HSE06 gives Cd<sub>5</sub>Mg<sub>2</sub>S<sub>7</sub> (R3m, No. 160) a calculated band-gap energy of 2.5 eV.
LDA gives chalcopyrite BeGeN<sub>2</sub> (+2.4% (001) biaxial strain, out-of-plane dimension fixed) a calculated band-gap energy of 3.1 eV. Experiment gives unstrained BeGeN2 (Pmc21) a band gap of 4.9 eV (powder, diffuse reflectance).
r2SCAN gives InZnIrZr (F-43m, No. 216) ([110] axis strained uniaxially by +1%) a calculated band-gap energy of 0.0 eV.
HSE06 predicts that Ni<sub>2</sub>GeS<sub>4</sub> (I-42m, No. 121) (remark: doubtful: a missing or small moment may come from starting with too little spin, or none) has a calculated band-gap energy of 0.0 eV.
HSE06 predicts that AlGa<sub>2</sub>PTe<sub>3</sub> (Cm, No. 8) has a calculated band-gap energy of 0.8 eV.
PBEsol predicts that Mo<sub>4</sub>Sr<sub>2</sub>SiGe<sub>3</sub>C<sub>2</sub> (I4mm, No. 107) has a calculated band-gap energy of 0.0 eV.
EV93 predicts that BaAsPN<sub>4</sub> (Cc, No. 9) has a calculated band-gap energy of 2.6 eV.
r2SCAN+D3(BJ) predicts that Ga<sub>2</sub>InTeSe<sub>2</sub> (P3m1, No. 156) (+3.6% (0001) biaxial strain, out-of-plane dimension fixed) (remark: doubtful: the gap is so narrow that the bands may be crossed or inverted) has a calculated band-gap energy of 0.1 eV.
HSE06+D3(BJ) predicts that Ga<sub>2</sub>In<sub>2</sub>S<sub>3</sub>Se (R3m, No. 160) has a calculated band-gap energy of 1.7 eV.
HSE06 gives Al<sub>3</sub>PAs<sub>2</sub> (I-4m2, No. 119) (+2% (001) biaxial strain, out-of-plane dimension fixed) a calculated band-gap energy of 2.1 eV.
HSE06 predicts that CuSiAsS (R3m) has a calculated band-gap energy of 1.1 eV.
MS2 gives Zn<sub>3</sub>LiBa<sub>4</sub>Ge<sub>4</sub> (I-42m, No. 121) a calculated band-gap energy of 0.0 eV.